scheelite-type CaWO₄ by r2SCAN+rVV10 => calculated direct band gap 4.577 eV
Cd₃HgSe₃Te (space group #8) by HSE06 => average distance from Se to its 4 nearest neighbors 2.681 Å
RbPtO₆Cl (space group #149) by r2SCAN0+SOC => calculated band-gap energy 4.38 eV
ZrSn2S6 (space group R-3) by SCAN+rVV10 => E_form -0.88 eV per atom
LaYO2F2 (space group P4mm) by r2SCAN+D3(BJ) => static relative permittivity 14.4
Ta₃NbCo₄Ge₄ (space group #215), uniaxial strain ∥ [110]: +1% by r²SCAN => lowest zone-center optical phonon frequency (negative if imaginary) 119.4 1/cm
Sr₄SeTe₃ (space group #65) by WC => reciprocal of the direction-averaged inverse hole effective mass 0.372 m_e
AuPbBi (space group #216), lattice fixed to that of AuSnBi by PBEsol+SOC => lowest zone-center optical phonon frequency (negative if imaginary) 81.04 1/cm
CaMgIn (space group #129), at 2 GPa by r²SCAN => lowest zone-center optical phonon frequency (negative if imaginary) 76.55 1/cm
Zr₂CoAl₈ (space group #123) by HSE06 => electronic DOS in a window of about ±0.4 eV centered on the Fermi energy 0.289 states/eV per atom
tetragonal Fe₂B, at 8 GPa by LDA => electronic DOS in a window of about ±0.2 eV centered on the Fermi energy 0.744 states/eV per atom, DOS spin polarization near EF -23.94 %, maximum site-projected spin moment 1.977 μB; vs observed: Fe2B (tetragonal CuAl2-type, I4/mcm) at ambient pressure: ordered moment = 1.9 μB (for Fe)
BaCaW2S8 (space group I-4) by PBEsol => reciprocal of the direction-averaged inverse hole effective mass 1.422 m_e, Γ-point frequency of the computational cell's topmost phonon branch 473.9 1/cm
MgSe (space group #136) by PBEsol+D3(BJ) => calculated band-gap energy 2.51 eV; vs observed: MgSe (zinc blende, F-43m): band gap = 4.05 eV (300 K)
CsRbI₂ (space group #123) by HSE06+BSE => refractive index at 589 nm including excitonic effects 2.023
MgAgF₄ (space group #14) by r²SCAN => V/N 12.1 Å³ per atom
In4BAs5 (space group R3m), on the lattice of Ga4BAs5 by MGGAC => electronic DOS in a window of about ±0.2 eV centered on the Fermi energy 0.029 states/eV per atom
MoN (space group #194), at 6 GPa by optB86b-vdW => electronic DOS in a window of about ±0.2 eV centered on the Fermi energy 0.381 states/eV per atom
PtCu₅ (space group #10) by r²SCAN => V/N 12.2 Å³ per atom
SrCO₃ (space group #160), uniaxial strain ∥ [0001]: -1.5% by HSE06 => average strain perpendicular to the loading direction 0.244 %
Ta₃W₆NbMo₂ (space group #71) by r²SCAN => E_form -0.10 eV per atom
CdZnSn (space group #186) by r²SCAN => ρ × λ parallel to the c axis 12.13 10⁻¹⁶ Ω m²
rhombohedral GeTe, -0.8% isotropic strain within the (101̄0) plane by mBEEF => E(ε) − E(0) 0.483 meV per atom, half-trace of the in-plane stress tensor (compression negative) -0.619 GPa
Cu2CaGeS2Te2 (space group Fmm2) by r²SCAN => V/N 24.2 Å³ per atom
EuNi₃ (space group #166) by SevenNet-0 (machine-learned potential) => compression modulus 93 GPa